First-principles data

Experimentally, RbI (cubic, Fm-3m) has a density of 3.55 g/cm³ (298 K). r²SCAN predicts that CsCl-type rubidium iodide (space group Pm3̄m, no. 221) has a theoretical density of 4.048 g/cc, an average nearest-neighbour interatomic distance of 3.839 angstrom, a lattice constant a of 4.433 angstrom and a mean distance between the rubidium site and the 8 closest atoms of 3.839 angstrom. Experimentally, Cs2NaSbCl6 (Fm-3m) has a = 10.778 Å (X-ray powder diffraction). r²SCAN gives Cs₂NaSbCl₆ double perovskite (space group Fm3̄m, no. 225) a theoretical density of 3.326 g/cc, an average nearest-neighbour interatomic distance of 2.885 angstrom, a lattice constant a of 10.76 angstrom and a mean distance between the sodium site and the 6 closest atoms of 2.734 angstrom. In experiments on unstrained MgS (Fm-3m), the density is 2.68 g/cm³ (pycnometry). GGA-PBEsol gives niningerite (magnesium monosulfide) (ε_[110] = -3%, uniaxial) a theoretical density of 2.740 g/cc, an average nearest-neighbour interatomic distance of 2.561 angstrom, a smallest first-neighbour distance of sulfur of 2.561 angstrom, a longest center-to-vertex distance in the S coordination polyhedron of 2.605 angstrom and a mean strain normal to the load axis of 0.668 %. As measured, ZrSiO4 (I41/a) has a density of 5.16 g/cm³ (reidite, scheelite type) and a = 4.734 Å (scheelite). GGA-PBEsol predicts that reidite (zirconium(IV) silicate) has a theoretical density of 5.181 g/cc, an average nearest-neighbour interatomic distance of 1.740 angstrom, a lattice constant a of 4.739 angstrom, a lattice constant c of 10.46 angstrom and a mean distance between the silicon site and the 4 closest atoms of 1.660 angstrom.